Computed values

Y2NiZn3 in Pmm2
functional: DFT-PBEsol
ρ_calc: 6.401 g/cc
⟨dNN⟩: 2.612 Å
lattice parameter a: 3.542 Å
b: 4.263 Å
c-axis length: 7.435 Å
mean bond length between the Y site and its 12 nearest neighbours: 3.042 Å

ZrS2 in P63mc, +0.5% biaxial strain in the (0001) plane
functional: r2SCAN+D3(BJ)
direction-averaged hole mass mh (harmonic mean): 0.850 m_0
E(ε) − E(0): 0.537 meV/atom
average in-plane normal stress (+ tensile, − compressive): 0.814 GPa

YMnIn in C2/m
functional: DFT-r2SCAN
Debye temperature from elastic constants: 277.9 K

monoclinic FeSe2 in C2/m
functional: DFT-HSE06
cell volume per atom: 17 A^3/atom
observed: FeSe2 (Pnnm): volume = 16.61 Å³/atom (diffraction)

orthorhombic PdK2O2 in Cmc21
functional: DFT-r2SCAN
cell volume per atom: 17 A^3/atom

monoclinic Pb3Cd2ZnV in C2/m
functional: DFT-r2SCAN
remark: not the ground state
average DOS within approximately ±0.2 eV of the Fermi level: 0.605 states/eV per atom
spin polarisation of the electronic states near the Fermi level: 24.26 %
maximum spin magnetic moment on a single atom: 2.885 Bohr magnetons

La2S2Se in R-3m
functional: r2SCAN+D3(BJ)
second-order elastic constant C13: 12.90 GPa
second-order elastic constant C33: 25.72 GPa
second-order elastic constant C44: 3.89 GPa
Poisson's ratio (Voigt–Reuss–Hill average): 0.326

monoclinic BiIn2Ni2Au2Sb in Pm
functional: DFT-r2SCAN
theoretical energy gap: 0.0 eV

monoclinic PtNiMg4Ba2 in Pm
functional: DFT-r2SCAN
cell volume per atom: 26 A^3/atom

monoclinic Pt3CoZr4Ge4 in Pm
functional: DFT-r2SCAN
R(589 nm): 50.06 %
index of refraction at 589 nm: 3.841
optical extinction coefficient at a wavelength of 589 nm: 2.708
index of refraction at 193 nm: 1.988
optical extinction coefficient at a wavelength of 193 nm: 2.218

trigonal TiP2O6F2 in P-3
functional: SevenNet-0+D3(BJ) (machine-learned potential)
E_f: -2.6 eV/atom

TeF6 in Im-3m, at 6 GPa
functional: GW (G₀W₀@PBE)
theoretical lowest direct band-gap energy E_dir: 9.749 eV

trigonal GaBN2 in P3m1
functional: DFT-r2SCAN
direction-averaged hole mass mh (harmonic mean): 0.669 m_0

rhombohedral ordered Mg0.5Cd0.5Se in R3m
functional: DFT-HSE06
theoretical energy gap: 2.2 eV

triclinic C30H16N9 in P-1, at 1 GPa
functional: HSE06+D3(BJ)
theoretical energy gap: 0.4 eV

Ga7N5P2 in R3m
functional: PET-OMat-S (machine-learned potential)
second-order elastic constant C44: 63.91 GPa
Poisson's ratio (Voigt–Reuss–Hill average): 0.256
theoretical Vickers hardness (Hv, empirical model): 10.64 GPa
longitudinal acoustic velocity (polycrystalline average): 6.402 km s⁻¹
vt (polycrystal): 3.667 km s⁻¹
Debye temperature from elastic constants: 502.8 K

monoclinic Sr2Ca2Mg2P2BiSb in Cm
functional: DFT-r2SCAN
cell volume per atom: 29 A^3/atom

orthorhombic Sn2Rh3CoSc2 in Fmmm, +3% uniaxial strain along [100]
functional: HSE12s
theoretical energy gap: 0.0 eV

nickeline (NiAs) in P63/mmc, +3% biaxial strain in the (10-10) plane, other dimensions held
functional: DFT-r2SCAN
average DOS within approximately ±0.2 eV of the Fermi level: 0.541 states/eV per atom
⟨vF⟩: 5.787 10⁵ m/s
E(ε) − E(0): 22.75 meV/atom
average in-plane normal stress (+ tensile, − compressive): 8.185 GPa

orthorhombic Al3Pt3NbTi in Pmm2
functional: DFT-r2SCAN
cell volume per atom: 15 A^3/atom

rhombohedral HfMnF6 in R-3
functional: DFT (LDA)
remark: doubtful: it includes the strain energy of another functional's geometry
E_f: -3.4 eV/atom

trigonal Ge3Si2C in P3m1, at 8 GPa
functional: DFT (LDA)
average DOS within approximately ±0.4 eV of the Fermi level: 0.148 states/eV per atom

rhombohedral CaRb2Se2O8 in R-3m, on the lattice of Rb2PbSe2O8
functional: DSH
theoretical lowest direct band-gap energy E_dir: 8.526 eV

monoclinic WCaAs3 in C2/m
functional: PET-OMAD-S (machine-learned potential)
bulk elastic modulus: 34 GPa